Q: What does PET-OMAD-S (machine-learned potential) give for monoclinic ordered Si0.5Sn0.5 (Cm) ((010)-plane biaxial strain: +2%)?
A: The strain energy is 6.656 meV atom⁻¹ and the direction-averaged in-plane stress σip (positive for tension) is 1.997 GPa.

When BiSBr (Pnma) is measured, the smallest direct gap is 1.97 eV (nanostructure, diffuse reflectance).
Q: What does HSE06@PBE give for demicheleite-(Br) (BiSBr) (Pnma)?
A: The theoretical Eg (direct) is 2.761 eV.